First-principles data

Experimentally, Cs2MgGe3Se8 (P212121) has a = 7.663, b = 12.724, c = 17.772 Å (293 K, diffraction, on the paper's own axes). orthorhombic Cs2MgGe3Se8 [No. 19] was studied in HSE06, where its a-axis lattice constant equals 7.773 Å, its cell length b equals 13.781 Å and its unit-cell edge length c equals 17.927 Å.